First-principles data

crystal, symmetry, case, theory, remark, result, experiment
rhombohedral BiFeO3, R3c, "-3% biaxial strain in the (0001) plane, other dimensions held", LAK, -, largest on-site spin moment 4.000 μB, "unstrained BiFeO3 (rhombohedrally distorted perovskite, R3c): ordered moment = 4.11 μB (single crystal, for Fe)"
GaAl2P3, I-4m2, -2% biaxial strain in the (001) plane, PET-MAD-S 1.6+D3(BJ) (machine-learned potential), -, orientation-averaged phonon thermal conductivity at 300 K 51.13 W m⁻¹ K⁻¹; lattice contribution to the thermal conductivity normal to the c axis at 300 K 57.12 W m⁻¹ K⁻¹; directionally averaged lattice thermal conductivity at 300 K without isotope scattering 52.36 W m⁻¹ K⁻¹, -
ordered BaZnGe0.5Sn0.5, P-6m2, -, MACE-MPA-0 (machine-learned potential), -, lowest zone-centre optic mode frequency (negative when imaginary) 58.79 cm^-1, -
Ga2Al, P4/mmm, -, WC, -, average v_F 10.55 10⁵ m/s, -
SrNbO2, R-3m, -, PET-OMat-S (machine-learned potential), -, bulk modulus K 143 GPa, -
InAl3N3Sb, Pm, on the lattice of InAl3N3As, rMS-RPBEl, -, average DOS within approximately ±0.2 eV of the Fermi level 0.150 states/eV per atom, -
BaHfP2, R-3m, -, HSE06, without LO-TO splitting, ω_max(Γ) 322 cm^-1, -
PtIrSi, P4/nmm, -, HSE06, -, lowest zone-centre optic mode frequency (negative when imaginary) 29.44 cm^-1, -
Sb2Se2Te, R-3m, +1.5% shear strain between [11-20] and [0001], r2SCAN+D3(BJ), -, energy relative to the unstrained structure 0.441 meV atom⁻¹; shear stress 0.336 GPa, -
NaPtPS4, I4/mcm, -, B1WC, -, calculated minimum direct band gap 2.834 eV, -
CoCu4In, F-43m, -, PBEsol, not the ground state, average DOS within approximately ±0.2 eV of the Fermi level 0.772 states/eV per atom; spin polarization near the Fermi level -49.80 %; shear modulus (VRH average) 49.91 GPa; isotropic Young's modulus in the Voigt–Reuss–Hill (VRH) scheme 134.5 GPa; elastic modulus C11 197.1 GPa; elastic modulus C12 121.6 GPa, -
Rh3Sb, P63/mmc, -, HSE06, -, average DOS within approximately ±0.2 eV of the Fermi level 0.566 states/eV per atom, -
YZr2Ni, P4mm, -, HSE06, without LO-TO splitting, ω_max(Γ) 207 cm^-1, -
Hg2MnZnS2Se2, P1, +1.5% biaxial strain in the (001) plane, HSE06, -, calculated E_g 1.30 eV, -
Zn3CdO2S2, C2, -, MACE-MPA-0+D3(BJ) (machine-learned potential), -, shear modulus (VRH average) 26.71 GPa; isotropic Young's modulus in the Voigt–Reuss–Hill (VRH) scheme 72.99 GPa; maximum phonon frequency at Γ (simulation cell) 440.2 cm^-1; ΔH_mix relative to Cd2OS (I-42d) and Zn2OS (I-42d) -2.138 meV atom⁻¹; Poisson's ratio ν_H in the Hill approximation 0.366; longitudinal wave velocity of the polycrystalline aggregate 4.969 km/s, -
AlNbO4, Cmmm, -, HSE06, doubtful: it includes the strain energy of another functional's geometry, E_f -2.92 eV atom⁻¹, -